{"formula": "C20H12As4S4", "sg": "C2/c", "xc": "DD-RSH-CAM", "calculated min. direct gap [eV]": 2.073}
{"formula": "bismuth niobate", "sg": "I4_1/a", "lab value": "BiNbO4 (P-1): optical gap = 3.36 eV (at an unstated temperature, by diffuse reflectance, on a polycrystal)", "xc": "optB88-vdW", "calculated min. direct gap [eV]": 3.027}
{"formula": "TiNBr", "sg": "R-3m", "xc": "HSE06+D3(BJ)", "calculated min. direct gap [eV]": 2.290}
{"formula": "K2TeAt6", "sg": "I4/m", "xc": "HSE06", "calculated min. direct gap [eV]": 1.969, "mh* (harmonic average over directions) [mₑ]": 0.644}
{"formula": "beryllium zinc sulfide Be2Zn3S5", "sg": "R3m", "xc": "mBJ", "calculated min. direct gap [eV]": 4.092}
{"formula": "krypton", "sg": "Fm-3m", "case": "at 4.5 GPa", "lab value": "Kr (solid, Fm-3m) at ambient pressure: band gap = 11.6 eV (single crystal)", "xc": "revTPSS", "calculated min. direct gap [eV]": 8.018}
{"formula": "NiTiGe half-Heusler", "case": "+2.4% uniaxial strain along [111], other dimensions held", "xc": "HSE06", "calculated min. direct gap [eV]": 1.714, "mh* (harmonic average over directions) [mₑ]": 0.714, "energy relative to the unstrained structure [meV/atom]": 7.745, "uniaxial stress σ (positive in tension) [GPa]": 6.881}
{"formula": "Al2LuMg3N3O3", "sg": "C2/m", "xc": "r2SCAN+D3(BJ)", "calculated min. direct gap [eV]": 3.188}
{"formula": "Mg2Zn2STe3", "sg": "R3m", "xc": "B1WC", "calculated min. direct gap [eV]": 1.380}
{"formula": "zirconium titanium tin sulfide ZrTiSnS6", "sg": "P3m1", "xc": "B3LYP", "calculated min. direct gap [eV]": 1.756}
{"formula": "LuYC3N6", "sg": "R3", "xc": "DD-RSH-CAM", "calculated min. direct gap [eV]": 6.231, "median energy of optical transitions [eV]": 9.734}
{"formula": "Sc2CF2", "sg": "R-3m", "xc": "B1WC", "calculated min. direct gap [eV]": 2.414}
{"formula": "Zn4Pb4Se7Te", "sg": "P3m1", "xc": "r2SCAN0", "calculated min. direct gap [eV]": 1.798}
{"formula": "strontium orthostannate", "sg": "P4_2/ncm", "case": "+3.6% biaxial strain in the (001) plane, other dimensions held", "lab value": "unstrained Sr2SnO4 (Cmce): optical gap = 4.6 eV (roughly, at an unstated temperature, by optical absorption)", "xc": "LC-ωPBE", "calculated min. direct gap [eV]": 9.434}
{"formula": "MgCd3Po4", "sg": "P-43m", "xc": "revM11", "calculated min. direct gap [eV]": 3.945}
{"formula": "C12H12S4", "sg": "P21/c", "case": "at 8 GPa", "xc": "HSE06+D3(BJ)", "remark": "doubtful: the cell isn't fully relaxed", "calculated min. direct gap [eV]": 1.611, "mh* (harmonic average over directions) [mₑ]": 0.527}